| Formula | Symmetry | System | Functional | Remark | Highest zone-center phonon frequency [cm⁻¹] | observed |
|---|---|---|---|---|---|---|
| LuIn₃ | Pm3̄m, #221 | on the lattice of LaIn3 | vdW-DF-cx | without LO-TO splitting | 108 | - |
| CdI2-type SnSe₂ | - | - | PBE+D3(BJ) | without LO-TO splitting | 240 | - |
| SrSbP | P4/nmm, #129 | - | PBEsol | without LO-TO splitting | 354 | - |
| Ni3Pd | Fm-3m | - | PBE | without LO-TO splitting | 226 | - |
| WMoCuAl5 | P4/mmm | - | EAM (force field) | without LO-TO splitting | 288 | - |
| tetragonal AgI | - | +3% biaxial strain in the (001) plane | PBE+D3 | without LO-TO splitting | 113 | AgI (P63mc): highest zone-centre phonon 112 cm⁻¹ (nanostructure, Raman scattering) |
| Li2MgPb | Fm-3m | - | PBEsol | without LO-TO splitting | 320 | - |
| SrSn₂As₂ | R3̄m, #166 | -1.6% biaxial strain in the (0001) plane | PBEsol | without LO-TO splitting | 196 | - |
| Hf₃CN₂ | P2/m, #10 | - | PET-OMAD-S (machine-learned potential) | without LO-TO splitting | 641 | - |
| B2 CoAl | Pm-3m | +1% biaxial strain in the (110) plane | EAM (force field) | without LO-TO splitting | 374 | - |
| SrAl₂SnO₆ | R32, #155 | - | MACE-MPA-0+D3(BJ) (machine-learned potential) | without LO-TO splitting | 776 | - |
| ZrCd2 | Fd-3m | - | PBEsol | without LO-TO splitting | 252 | - |
| ZrNbCN | P4/mmm, #123 | +1.2% biaxial strain in the (001) plane | PBEsol | without LO-TO splitting | 619 | - |
| LiBr | I4/mmm, #139 | on the lattice of LiCl | rev-vdW-DF2 | without LO-TO splitting | 336 | LiBr (Fm-3m): highest zone-centre phonon 171 cm⁻¹ (film, 295 K, far-infrared transmission minimum) |
| HgPbO₃ | R32, #155 | - | SevenNet-l3i5 (machine-learned potential) | without LO-TO splitting | 500 | - |
| MgSiO₃ | Cm, #8 | - | SevenNet-l3i5+D3(BJ) (machine-learned potential) | without LO-TO splitting | 942 | MgSiO3 (R-3): highest zone-centre phonon 802 cm⁻¹ (powder, 293 K, Raman spectroscopy) |